Simulation summary

TaRuS4 (P21/c), at 5 GPa by GGA-PBE -> volume 16.4 Å³ per atom
Ga$_{6}$P$_{5}$As (P3m1), under +6.75% shear between [0001] and [1$\bar{1}$00] by GGA-PBEsol -> calculated band gap 0.85 eV
cubic K2SiF6 (Fm-3m), +3% uniaxial strain along [111] by MACE-MPA-0 (machine-learned potential) -> volume 16.2 Å³ per atom; vs experiment: unstrained K2SiF6 (Fm-3m): volume 14.99 Å³/atom (diffraction)
PbZnS$_{2}$ (P3m1) by r²SCAN (remark: doubtful) -> lattice constant c 7.964 Å
HgBa2Ca2Zn3O8 (P4/mmm), +1.6% uniaxial strain along [100] by PET-OMAD-S (machine-learned potential) -> energy relative to the unstrained cell 0.978 meV/atom, uniaxial stress, positive in tension 1.470 GPa
Ti$_{5}$Se$_{4}$ (I4/m), -0.75% (001) biaxial strain by PET-MAD-S 1.6 (machine-learned potential) -> volume 18.0 Å³ per atom
Mn5NiO8 (R-3m) by MACE-MPA-0 (machine-learned potential) (remark: not the ground state) -> lowest optical phonon at the zone centre (negative if imaginary) -237.4 cm⁻¹
Ga$_{2}$PBr (R3m) by LDA -> lowest optical phonon at the zone centre (negative if imaginary) 41.38 cm⁻¹
Cu3Au-type MnNi$_{3}$, -0.75% (001) biaxial strain by LDA -> magnetic moment 1.22 μB per atom; vs experiment: unstrained MnNi3 (Cu3Au type, Pm-3m): saturation moment per atom 1.1 μB (0 K, ordered)
ordered Ge$_{0.25}$Si$_{0.75}$ (P3m1), at a pressure of 0.5 GPa by revPBE -> volume 21.4 Å³ per atom
WVS4, sheet by SevenNet-0 (machine-learned potential) (remark: without LO-TO splitting) -> highest zone-center phonon 394 cm⁻¹
L12 FePd$_{3}$, +1.6% (110) biaxial strain by GGA-PBEsol -> volume 14.3 Å³ per atom
Ag$_{3}$Cu$_{3}$Sn$_{2}$ (Pm) by LDA -> volume 15.6 Å³ per atom
CaZn$_{3}$O$_{4}$ (C2/m) by LDA -> calculated smallest direct gap 1.918 eV
ordered In$_{0.5}$Ga$_{0.5}$Sb (F$\bar{4}$3m) by GGA-PBE (remark: doubtful: it includes the strain energy of another functional's geometry) -> energy relative to the R3m order -0.016 meV/atom
ordered In$_{0.5}$Ga$_{0.5}$P$_{0.5}$Sb$_{0.5}$ (P3m1), cell parameters taken from InGaAsSb by PET-OMat-S (machine-learned potential) -> lowest optical phonon at the zone centre (negative if imaginary) 46.97 cm⁻¹
Mg$_{2}$ZnO$_{3}$ (I4/mmm), +1.6% (001) biaxial strain by GGA-PBEsol -> electron effective mass 0.28 electron masses
Fe$_{5}$AgF$_{12}$ (Cmmm) by PBE+U -> volume 13.3 Å³ per atom
GaTe, sheet, on the lattice of GaSe by GGA-PBEsol -> electron effective mass 0.27 electron masses
rocksalt titanium carbide (Fm$\bar{3}$m) by r²SCAN -> volume 10.2 Å³ per atom; vs experiment: volume 10.13 Å³/atom (diffraction)
Li2MnF4 (Cmmm), +2% biaxial strain in the (001) plane by MACE-MPA-0 (machine-learned potential) -> volume 12.5 Å³ per atom
Cr$_{3}$NiBi$_{4}$ (P$\bar{3}$m1), cell parameters taken from Cr$_{3}$NiSb$_{4}$ by GGA-PBEsol -> density of states within about 0.2 eV of the Fermi level 0.711 states/eV per atom, spin polarisation near the Fermi level -4.03 %, largest spin moment on one atom 2.764 μB
VMo$_{3}$P$_{4}$ (Pmm2), ε_[001] = +2%, uniaxial by GGA-PBE -> density of states within about 0.2 eV of the Fermi level 0.574 states/eV per atom, energy relative to the unstrained cell 4.279 meV/atom, uniaxial stress, positive in tension 4.755 GPa
In2O2ClBr (Pmm2), +2.25% shear strain between [100] and [001] by SevenNet-0+D3(BJ) (machine-learned potential) -> energy relative to the unstrained cell 0.371 meV/atom, shear stress 0.250 GPa
NaLaBi (I4/mmm) by MACE-MPA-0 (machine-learned potential) -> bulk modulus 24 GPa
ZrTaAlC (P$\bar{6}$m2) by optB88-vdW (remark: doubtful: it includes the strain energy of another functional's geometry) -> formation energy -0.67 eV per atom
BaHgSe$_{2}$ (R$\bar{3}$m) by GGA-PBEsol -> density 4.818 g/cm³, mean distance to the nearest neighbour 2.628 Å, lattice constant a 5.069 Å, lattice constant c 23.04 Å, mean distance from the Se site to its first shell of neighbours 2.419 Å
Mn$_{2}$PtGa (Pmmm) by GGA-PBEsol -> lattice constant a 2.748 Å, lattice constant b 3.755 Å, lattice constant c 5.250 Å, density 11.49 g/cm³, mean distance to the nearest neighbour 2.620 Å
GaAlPSb (Pmm2) by PET-OMat-S (machine-learned potential) (remark: without LO-TO splitting) -> highest zone-center phonon 381 cm⁻¹
AsSc$_{3}$SeTe$_{5}$, isolated sheet by GGA-PBEsol -> mean distance to the nearest neighbour 2.750 Å, height between the outermost atoms 7.278 Å, lattice constant a 3.851 Å, lattice constant b 13.50 Å, mean distance from the As site to its 7 nearest neighbours 3.040 Å
Cs$_{2}$Ni$_{6}$O$_{7}$ (Pnnm) by PBE+U -> formation energy -1.08 eV per atom
CdPbTe$_{2}$ (P3m1), cell parameters taken from CdHgTe$_{2}$ by GGA-PBEsol -> calculated band gap 0.00 eV